Calculated properties

Task: estimate the DFT-HSE06 result for Zr12Sn2RuO28(PO4) (I-42m).
Answer: calculated Eg 2.65 eV

Task: estimate the DFT-r2SCAN result for triclinic MgTi3O7 (P-1, no. 2).
Answer: total magnetic moment per atom 0.00 μ_B/atom

Q: What does an estimate of Ce³⁺'s light (PBEsol ΔSCF and a learned potential's force constants) give for Sr3GdB3N6 (R-3m)?
A: The estimated Stokes shift for trivalent cerium is 0.24 eV and the estimated PL linewidth of each Ce(III) doublet component at room temperature is 217 meV.

Task: estimate the DFT-r2SCAN result for tetragonal Li4Ba6Mg2NF17 (P4/mmm, no. 123).
Answer: formation energy per atom -3.60 eV/atom

Q: What does r2SCAN+U+rVV10 give for monoclinic CuCr2O7 (C2/c, no. 15)?
A: The D_calc is 3.33 g/cm^3 and the signed distance to the hull of all other phases (positive above) is 68 meV per atom.

Q: What does r2SCAN+rVV10 give for monoclinic Ag2HgGeTeSe3 (Cm, no. 8)?
A: The D_calc is 6.53 g/cm^3, the signed distance to the hull of all other phases (positive above) is 30 meV per atom and the cohesive energy Ec is 2.90 eV/atom.

Q: What does DFT-r2SCAN give for Ba3Nb2O7 (I4/mmm)?
A: The formation energy per atom is -3.07 eV/atom.

Q: What does DFT-r2SCAN give for monoclinic CaCoO(AsO4) (C2/c, no. 15)?
A: The largest local moment is 2.68 μB, the magnetisation μ0M is 0.00 T and the energy by which FM order is favored over the best competing order is -231 meV per magnetic atom.

Task: estimate the DFT-HSE06 result for SrSnAs2 (I4/mcm).
Answer: calculated Eg 0.39 eV

Q: What does DFT-r2SCAN give for tetragonal RaSi2S5 (I-42d, no. 122)?
A: The cell volume per atom is 26.3 Å³/atom.

Task: estimate the r2SCAN+U+rVV10 result for trigonal FeAsO3(SO4) (P-3, no. 147).
Answer: E_exf per unit area 18.3 meV/Å²

Q: What does DFT-r2SCAN give for the monoclinic CuGe2P3 (010) surface (Cc, no. 9)?
A: The electron work function is 4.89 eV.